Computed values

We ran optPBE-vdW on ZrNb2ReS8 (space group P3m1, No. 156) (remark: doubtful) and found that its atomic volume is 20.6 Å³/atom.
When Cu2In (space group I4/mmm, No. 139) is calculated with r2SCAN meta-GGA, the atomic volume is 14.7 Å³/atom.
When In7N2P4As (space group R3m, No. 160) (under uniaxial strain of -2.25% in the [11-20] direction) is calculated with PET-MAD-S 1.6 (machine-learned potential), the atomic volume is 22.7 Å³/atom.
We ran r²SCAN+D3(BJ)+SOC on IrB2 (space group Pmmn, No. 59) and found that its atomic volume is 9.4 Å³/atom.
We ran DFT-LDA on TiNb2B6 (space group R-3m, No. 166) and found that its atomic volume is 8.7 Å³/atom.
We ran r2SCAN meta-GGA on B2NP (space group P3m1, No. 156) (external pressure of 16 GPa) and found that its atomic volume is 8.2 Å³/atom.
When Fr3Cs3H2F4 (space group C2/m, No. 12) is calculated with PET-MAD-S 1.6 (machine-learned potential), the atomic volume is 29.9 Å³/atom.
We ran HSE06 hybrid DFT on Sc2RuPt (space group P4/mmm, No. 123) and found that its atomic volume is 16.8 Å³/atom.
When AlBN2 (space group R3m, No. 160) (external pressure of 10 GPa) is calculated with DFT (PBEsol), the atomic volume is 7.9 Å³/atom.
We ran r2SCAN meta-GGA on chalcopyrite CuBSe2 and found that its atomic volume is 16.9 Å³/atom.
When CuIn2AsSe2 (space group I-4m2, No. 119) ((001) in-plane biaxial strain of -3%) is calculated with DFT (PBEsol), the atomic volume is 24.9 Å³/atom.
When LiIrTe2 (space group P-3m1, No. 164) is calculated with BLYP, the atomic volume is 23.9 Å³/atom.
When CuAuSn2Sb2 (space group P-4m2) is calculated with HSE06 hybrid DFT, the atomic volume is 24.7 Å³/atom.
We ran PET-OMAD-S (machine-learned potential) on ZrPd2Ga (space group Fm-3m, No. 225) and found that its atomic volume is 16.1 Å³/atom.
We ran HSE06 hybrid DFT on ordered Mg0.25Zn0.75S0.5Te0.5 (space group C2, No. 5) and found that its atomic volume is 25.0 Å³/atom.
When SrBi2Se6 (space group P-31m, No. 162) is calculated with r2SCAN meta-GGA, the atomic volume is 31.7 Å³/atom.
When Au2InSnBiSb (space group P-4m2, No. 115) is calculated with PET-MAD-S 1.6 (machine-learned potential), the atomic volume is 26.2 Å³/atom.
We ran r2SCAN meta-GGA on ordered Sn0.5Ge0.5S (space group Cm, No. 8) (remark: doubtful: it relaxed to a cell whose proportions differ from the given one's by over 8%) and found that its atomic volume is 23.4 Å³/atom.
We ran DFT-LDA on SrTi2Pt2 (space group I4/mmm, No. 139) and found that its atomic volume is 19.9 Å³/atom.
When RbScF2Br2 (space group P4/mmm, No. 123) is calculated with r²SCAN+D3(BJ), the atomic volume is 24.9 Å³/atom.
When Cu2PdSn (space group P4/mmm, No. 123) is calculated with DFT-LDA, the atomic volume is 14.0 Å³/atom.
We ran SevenNet-l3i5 (machine-learned potential) on ordered Mg0.25Zn0.75Te0.25S0.5Se0.25 (space group Amm2, No. 38) and found that its atomic volume is 24.2 Å³/atom.
We ran DFT-LDA on HfN (space group P-62m, No. 189) and found that its atomic volume is 12.2 Å³/atom. Experimentally, HfN (Fm-3m) has a volume of 11.53 Å³/atom (diffraction).
We ran PET-MAD-S 1.6 (machine-learned potential) on ordered Ga0.5Al0.5O (space group R-3m, No. 166) (under uniaxial strain of -1.2% in the [1-100] direction) and found that its atomic volume is 10.2 Å³/atom.